Calculated properties

| Formula | Symmetry | Case | Functional | Remark | Result | measured |
|---|---|---|---|---|---|---|
| tetragonal AgErTe₂ | P-42₁m | pressurized to 1 GPa | DFT-HSE06 | - | volume 28.9 Å³ per atom | - |
| trigonal Pt₃VSe₄Te₄ | P3m1 | ferromagnetic configuration | r2SCAN+D3(BJ) | - | calculated band gap 0.00 eV | - |
| BaCu4Se3 | Cmcm | - | DFT-r2SCAN | doubtful: the gap is so narrow that the bands may be crossed or inverted | calculated smallest direct gap 0.365 eV | - |
| CdI₂ | - | 2D slab | DFT-PBEsol | - | ionization potential 6.29 eV | - |
| orthorhombic NiVTiSi₃ | Amm2 | at the lattice parameters of TiNbNiSi₃ | DFT-r2SCAN | - | density of states within about 0.2 eV of the Fermi level 0.635 states/eV per atom | - |
| orthorhombic GaFeMn | Pnma | - | SevenNet-l3i5 (machine-learned potential) | - | volume 12.6 Å³ per atom | - |
| monoclinic Al₂InScCu₄S₄Se₄ | C2 | biaxial ε_∥ = +1%, (100) plane | DFT-r2SCAN | - | longest distance from Al to its first shell of neighbours 2.403 Å; strain normal to the (100) plane -0.903 % | - |
| C2H2N2S2 | Pbca | at 3 GPa | evGW0@r2SCAN | doubtful: the cells may differ in a second way, such as a distortion that only some of them made, so their differences needn't come from the stated change | calculated band gap 4.92 eV | - |
| scheelite-type VLuO₄ | - | - | MACE-MPA-0 (machine-learned potential) | - | volume 11.7 Å³ per atom | VLuO4 (I41/amd): volume 12.80 Å³/atom (298 K, diffraction) |
| tetragonal SnPb₄S₃Se₂ | I4/mmm | [110] axis strained uniaxially by -2% | DFT-HSE06 | - | volume 26.9 Å³ per atom | - |
| monoclinic AlMo₄Ti | C2/m | - | PBEsol+DMFT | - | largest lasting moment of a d shell in the paramagnet 0.094 μB; largest instantaneous moment of a d shell 1.751 μB; mass enhancement of the quasiparticles 1.110 | - |
| cubic Kr | Fm-3m | biaxial ε_∥ = +1%, (111) plane | DD-RSH-CAM | - | calculated band gap 12.57 eV | unstrained Kr (solid, Fm-3m): band gap 11.7 eV (20 K, optical absorption) |
| trigonal Ga₃PAs₂ | P-3m1 | - | PET-OMat-S (machine-learned potential) | - | volume 18.8 Å³ per atom | - |
| orthorhombic WMo₃Te₈ | Imm2 | biaxial ε_∥ = +0.75%, (010) plane | r2SCAN+rVV10 | - | lattice constant a 3.573 Å; lattice constant b 28.30 Å; lattice constant c 6.189 Å; density 7.919 g/cm³; mean distance to the nearest neighbour 2.729 Å; shortest distance from Te to its first shell of neighbours 2.728 Å | - |
| triclinic C₂₀H₁₃Br₂Sb | P-1 | - | PET-OMat-S+D3(BJ) (machine-learned potential) | doubtful: it relaxed to a cell whose proportions differ from the given one's by over 8%; without LO-TO splitting | highest zone-center phonon frequency 3143 cm⁻¹ | - |
| orthorhombic Bi₄Mg₄CaBa | Cmme | - | DFT-HSE06 | - | calculated band gap 0.40 eV | - |
| monoclinic GaBi₃S₃Te₃ | Pm | at the lattice parameters of Bi₃SbS₃Te₃ | r2SCAN+rVV10 | - | mean electron effective mass 0.34 electron masses | - |
| K2O | Pnma | - | DFT-PBEsol | - | volume 19.8 Å³ per atom | K2O (Fm-3m): volume 22.22 Å³/atom (diffraction) |
| tetragonal SnGaYSi | P4/mmm | - | SevenNet-l3i5 (machine-learned potential) | - | elastic constant C44 5.45 GPa; Poisson's ratio (Hill average) 0.419; longitudinal speed of sound in a polycrystal 3.437 km/s; transverse speed of sound in a polycrystal 1.284 km/s; elastic Debye temperature 155.8 K | - |
| rhombohedral BiTlCl₆ | R-3m | - | PET-OMat-S (machine-learned potential) | - | volume 35.5 Å³ per atom | - |
| YAB (Al₃YB₄O₁₂) | R32 | pressurized to 12 GPa | DFT-HSE06 | - | change in volume -5.356 % | - |
| orthorhombic CoMo₅Ti₂ | Pmmm | - | DFT-HSE06 | - | net magnetic moment 0.15 μB per atom | - |
| BiNbO4 | Cmc21 | - | LAK | - | calculated smallest direct gap 3.300 eV | BiNbO4 (P-1): band gap 3.36 eV (powder, diffuse reflectance) |
| monoclinic C₁₂H₁₂S₄ | P2₁/c | - | r2SCAN+D3(BJ) | - | lowest optical phonon at the zone centre (negative if imaginary) 18.83 cm⁻¹ | - |
| trigonal Al₅CuAgRh | P3m1 | - | MACE-MPA-0 (machine-learned potential) | - | volume 15.7 Å³ per atom | - |
| monoclinic Co₅RuMoW | C2 | uniaxial strain ∥ [010]: -2.4%, transverse dimensions constant | DFT-HSE06 | - | density of states within about 0.4 eV of the Fermi level 0.468 states/eV per atom; energy relative to the unstrained cell 11.94 meV/atom; uniaxial stress, positive in tension -14.18 GPa | - |
| trigonal Li₂PtY₃ | P-3m1 | at the lattice parameters of Y₃PtZn₂ | DFT-r2SCAN | - | density of states within about 0.2 eV of the Fermi level 0.573 states/eV per atom | - |
| trigonal B₆PBi₃Sb₂ | P3m1 | - | GAM | - | bulk modulus 88 GPa | - |
| rhombohedral Al₂Ga₂BAs₅ | R3m | - | r2SCAN0 | - | calculated smallest direct gap 1.713 eV | - |
| VSeS | R-3m | - | r2SCAN+D3(BJ) | doubtful: a missing or small moment may come from starting with too little spin, or none | volume 18.6 Å³ per atom | - |
| tetragonal Pd₂Ta₃ | I4/mmm | biaxial ε_∥ = -1.5%, (100) plane | LAK | - | calculated band gap 0.00 eV | - |
| tetragonal SnAlCuSe₄ | I-4 | - | EV93 | - | median energy of the optical transitions 4.671 eV | - |